DFT results

crystal, symmetry, system, method, result, experimental value
Li3 O6 Sb1 Zn2, C2/m, -, LDA, lattice constant a 5.189 Å; lattice constant b 8.947 Å; lattice constant c 5.091 Å; density 5.529 g/cm³; mean distance to the nearest neighbour 2.037 Å; β of the conventional cell 110.2 °, -
bcc Fe, Im-3m, "Co substituting for Fe, 1 in 32", LDA, lattice constant a 2.756 Å; mean distance from the doped site to its 8 nearest neighbours 2.388 Å; change in volume per atom 0.174 %, -
Ni3 Pt1 Si4, R3, "Al_Si defect (next to 6 Ni, 1 Pt and 6 Si), 12.5% Al substitution", PBE, lattice constant a 6.524 Å; lattice constant c 8.102 Å; mean distance from the doped site to its 13 nearest neighbours 2.670 Å; change in volume per atom 0.150 %, -
δ-gallium(II) selenide, P6₃mc, -, PBE+D3(BJ), lattice constant a 3.779 Å; lattice constant c 31.82 Å, "a = 3.755, c = 31.99 Å (δ, single crystal, X-ray diffraction)"
NbOI₂ (niobium oxydiiodide), C2, -, r²SCAN+D3(BJ), lattice constant a 15.40 Å; lattice constant b 3.903 Å; lattice constant c 7.530 Å; β of the conventional cell 105.4 °, "a = 15.18, b = 3.92, c = 7.52 Å (on the paper's own axes)"
Ge1 Si4, R3m, "Ga_Ge defect (site 1 of 2), 25% Ga substitution", PBEsol, lattice constant a 3.865 Å; lattice constant c 47.70 Å; mean distance from the doped site to its 4 nearest neighbours 2.418 Å; change in volume per atom 0.210 %, -
TiSiC2, P3m1, -, PBE, lattice constant a 3.212 Å; lattice constant c 10.60 Å; density 3.506 g/cm³; mean distance to the nearest neighbour 1.942 Å; shortest distance between two atoms 1.873 Å, -
C1 Ge5 Si2, P3m1, -, PBEsol, lattice constant a 3.782 Å; lattice constant c 12.50 Å, -
Ti5Ge3, P63/mcm, -, PBEsol, lattice constant a 7.496 Å; lattice constant c 5.149 Å, "a = 7.552, c = 5.234 Å (Mn5Si3 type (D8_8), X-ray diffraction)"
Ga2 Se1 Te1, P6̄m2, -, PBE+D3(BJ), lattice constant a 3.935 Å; lattice constant c 16.21 Å; density 5.288 g/cm³; mean distance to the nearest neighbour 2.516 Å; mean distance from Te to its 3 nearest neighbours 2.641 Å, -
Al4 P1 Sb3, Cm, "Te_Sb defect (site 3 of 3), 16.7% Te substitution", PBEsol, lattice constant a 15.55 Å; lattice constant b 4.266 Å; lattice constant c 7.323 Å; mean distance from the doped site to its 4 nearest neighbours 2.734 Å; change in volume per atom 0.109 %, -
Mo3 N4 W1, P3̄m1, "C_N defect (next to 6 Mo), 1 of 16 replaced", PBEsol, lattice constant a 2.836 Å; lattice constant c 11.36 Å; mean distance from the doped site to its 6 nearest neighbours 2.151 Å; change in volume per atom 0.211 %, -
NaLi3S2, Fd-3m, "Sr substituting for Na, 1 in 4", r2SCAN, lattice constant a 11.98 Å; mean distance from the doped site to its 12 nearest neighbours 3.139 Å; change in volume per atom 6.642 %, -
KAu4In6, P-6m2, "Cd substituting for In (4-fold site), 16.7% Cd", r2SCAN, lattice constant a 8.160 Å; lattice constant c 4.447 Å; mean distance from the doped site to its 4 nearest neighbours 2.908 Å; change in volume per atom -0.391 %, -
Ga1 In1 N2, P3m1, "S_N defect (site 3 of 6), 1 of 18 replaced", PBEsol, lattice constant a 3.392 Å; lattice constant c 16.71 Å; mean distance from the doped site to its 4 nearest neighbours 2.428 Å; change in volume per atom 3.576 %, -
Cd1 Hg1 S2, P4̄m2, "Zn_Cd defect, 1 of 8 replaced", r2SCAN, lattice constant a 4.161 Å; lattice constant c 5.860 Å; mean distance from the doped site to its 4 nearest neighbours 2.356 Å; change in volume per atom -1.716 %, -
Zn3SeTe2, Cm, "Ga substituting for Zn (site 5 of 6), 16.7% Ga", PBEsol, lattice constant a 15.60 Å; lattice constant b 4.218 Å; lattice constant c 10.11 Å; mean distance from the doped site to its 4 nearest neighbours 2.693 Å; change in volume per atom 2.541 %, -
O4 Si1 Sn1, Cmmm, -, r2SCAN, lattice constant a 6.255 Å; lattice constant b 6.426 Å; lattice constant c 2.950 Å, -
Al2 Cu1, Cmcm, "Ga_Al defect (next to 8 Al and 4 Cu), 1 of 24 replaced", PBEsol, lattice constant a 3.773 Å; lattice constant b 11.69 Å; lattice constant c 3.875 Å; mean distance from the doped site to its 12 nearest neighbours 2.747 Å; change in volume per atom 0.049 %, -
Ge1 Si3, P3m1, -, r2SCAN, lattice constant a 3.870 Å; lattice constant c 6.391 Å, -
Zr4WC5, R-3m, "Ta substituting for Zr (site 1 of 2), 1 in 16", PBE, lattice constant a 3.273 Å; lattice constant c 39.97 Å; mean distance from the doped site to its 6 nearest neighbours 2.264 Å; change in volume per atom -0.530 %, -
In3GaSe3S, P3m1, "Si substituting for In (site 2 of 3), 1 in 12", PBE+D3(BJ), lattice constant a 3.913 Å; lattice constant c 16.15 Å; mean distance from the doped site to its 4 nearest neighbours 2.440 Å; change in volume per atom -1.075 %, -
S3 Sb4 Te3, Cm, -, PBE+D3(BJ), lattice constant a 19.41 Å; lattice constant b 4.078 Å; lattice constant c 7.039 Å; density 5.805 g/cm³; mean distance to the nearest neighbour 2.780 Å; β of the conventional cell 97.27 °, -
Al4 As1 P3, Pm, "Se_P defect (site 1 of 3), 1 of 12 replaced", r2SCAN, lattice constant a 6.413 Å; lattice constant b 3.908 Å; lattice constant c 6.777 Å; mean distance from the doped site to its 4 nearest neighbours 2.543 Å; change in volume per atom 0.822 %, -